Simulation summary

We ran PBEsol+DMFT at 600 K with a fixed double counting, paramagnetic on TiZn2In in P4/mmm and found that its DMFT gap in the paramagnetic phase is 0.0 eV, its ratio of the DMFT effective mass to the band mass is 1.25, its Sommerfeld parameter γ per f.u. in dynamical mean-field theory (DMFT) is 5.3 mJ/(mol K²), its instantaneous local moment from dynamical mean-field theory is 1.754 μB and its long-lived local magnetic moment (DMFT) is 0.24 μB.

When the (010) surface of Ba3(PSe4)(PO4) in P-1 is calculated with r²SCAN, the E_surf is 0.33 J m⁻².

When fct FePt is calculated with r²SCAN, the magnetic moment per atom is 1.78 μB per atom. In experiments on it, the net moment is 1.7 μB/atom.

We ran r²SCAN on Ag2CdSiTeS3(111) surface in Cm and found that its E_surf is 0.33 J m⁻².

When CrNbO4 in I4_1md is calculated with r²SCAN+U, the volumetric mass density is 5.30 g/cc and the energy relative to the most stable decomposition products is 8 meV/atom.

We ran r²SCAN on γ-Na2BeF4 in Pnma and found that its volumetric mass density is 2.53 g/cc, its energy relative to the most stable decomposition products is -30 meV/atom and its atomisation energy per atom is 4.60 eV atom⁻¹. When Na2BeF4 (Pnma) is measured, the density is 2.47 g/cm³ (orthorhombic, 298 K).

We ran r²SCAN on CeHf3O8 in P-1 and found that its volumetric mass density is 9.10 g/cc, its energy relative to the most stable decomposition products is 62 meV/atom and its atomisation energy per atom is 7.53 eV atom⁻¹.

We ran diffusion Monte Carlo on cohesion (with LDA's fixed nodes) on C4H7O4N7 in P-1 and found that its diffusion Monte Carlo cohesive energy is 4.19 eV atom⁻¹.

When AgCuCdSiSe4 in I-4 is calculated with r²SCAN, the volumetric mass density is 5.45 g/cc, the energy relative to the most stable decomposition products is 11 meV/atom and the atomisation energy per atom is 3.28 eV atom⁻¹.

We ran r²SCAN on Er6MnTe2 in P-62m and found that its volume per atom is 26.4 A^3/atom.

We ran PBEsol+DMFT at 600 K with a fixed double counting, paramagnetic on YPd3S4 in Pm-3n and found that its DMFT gap in the paramagnetic phase is 0.0 eV, its ratio of the DMFT effective mass to the band mass is 1.11, its Sommerfeld parameter γ per f.u. in dynamical mean-field theory (DMFT) is 9.2 mJ/(mol K²), its largest instantaneous local magnetic moment along one axis from DMFT is 0.83 μB and its largest dynamically screened local magnetic moment along a single axis in the paramagnetic phase (DMFT) is 0.10 μB.

We ran the RPA on the volume (on PBEsol's orbitals) on Na4SnO3 in Cc and found that its V0 (RPA) is 16.71 A^3/atom.

When Mg2SiO4 in Fd-3m is calculated with r²SCAN, the B0 is 192 GPa. As measured, it has a bulk modulus of 183 GPa (spinel).

When delafossite SmCuO2 is calculated with r²SCAN, the ΔHf is -2.50 eV atom⁻¹.

When CaZrP2 in R-3m is calculated with r²SCAN, the B0 is 86 GPa.

We ran r²SCAN on MoMnP(210) surface in Pnma and found that its electron work function is 4.43 eV.